DFT results

formula; space group; system; theory; result; experimental value
Ru; Fm-3m; -; DFT-PBEsol; volume 13 Å3/atom; Ru (P63/mmc): volume = 13.57 Å³/atom (diffraction)
AuAgZn2; Fm-3m; lattice parameters set to AuCuZn2 values; PBEsol+SOC; theoretical energy gap 0.0 eV; -